First-principles data

Task: estimate the HSE06+D3 result for ceria (CeO2) in Fm-3m (remark: without LO-TO splitting).
Answer: maximum zone-center phonon frequency (no LO-TO splitting) 466 1/cm
As measured, it has a highest zone-centre phonon of 462 cm⁻¹ (cubic fluorite, powder, Raman spectroscopy).